BaNbP2 (R-3m) | r2SCAN+SOC | volume: 22.6 Å³/atom
monoclinic InAl₂GaSb₃As (#6) | PET-OMat-S (machine-learned potential) | shear modulus (Hill average): 25.76 GPa | Young's modulus (Hill average): 65.30 GPa | Poisson's ratio (Hill average): 0.267 | Vickers hardness (empirical estimate): 3.890 GPa | longitudinal speed of sound in a polycrystal: 4.157 km/s | transverse speed of sound in a polycrystal: 2.342 km/s
trigonal HfWMn₄ (#164) | MACE-MPA-0 (machine-learned potential) (remark: without LO-TO splitting) | highest zone-center phonon: 271 cm-1
tetragonal Fe₃Au₂ (#123), using the Fe₃Ni₂ cell parameters | DFT (PBEsol) | mean distance to the nearest neighbour: 2.394 Å | mean distance from the Au site to its 12 nearest neighbours: 2.522 Å
tetragonal Cu₄In₃ (#139) | SOGGA11 | volume: 17.8 Å³/atom
trigonal RuNi₃Co₂ (#156) | DFT (PBEsol) | volume: 11.0 Å³/atom
Co3B2 (Imma) | MACE-MPA-0 (machine-learned potential) (remark: without LO-TO splitting) | highest zone-center phonon: 701 cm-1
In3HfRh8 (P3m1) | BLYP | volume: 17.7 Å³/atom
CdHfN2 (I41/amd) | r2SCAN meta-GGA | electron effective mass: 0.23 m_e
TiB (Pnma), +4.5% uniaxial strain along [100], other dimensions held | AM05 | density of states within about 0.2 eV of the Fermi level: 0.526 states/eV per atom
Sr2FeCuO4 (C2/m), at 4.5 GPa | PBE0 | calculated band gap: 3.15 eV
tetragonal manganese aluminum (#123), uniaxial [001] strain of -2.25%, laterally clamped | MS-PBEl | density of states within about 0.2 eV of the Fermi level: 0.477 states/eV per atom | mean Fermi velocity: 5.107 10⁵ m/s | spin polarisation near the Fermi level: -40.17 % | largest spin moment on one atom: 2.515 μB | energy relative to the unstrained cell: 4.950 meV/atom | uniaxial stress, positive in tension: -4.314 GPa [experiment: unstrained MnAl (τ, P4/mmm): ordered moment 1.94 μB (for Mn)]
Ni2In-type barium fluoride, P = 16 GPa | TPSSh | calculated band gap: 7.00 eV [experiment: BaF2 (Fm-3m) at ambient pressure: band gap 10.5 eV]
Mo2IrCu2Pt3 (Pmm2) | PET-OMat-S (machine-learned potential) | lowest optical phonon at the zone centre (negative if imaginary): 47.32 cm⁻¹
cubic KYbBr₃ (#221) | DD-PBE0 (remark: 4f levels left out) | calculated band gap: 6.45 eV
monoclinic Zr₂OsSi₂ (#12) | HSE03 | volume: 16.9 Å³/atom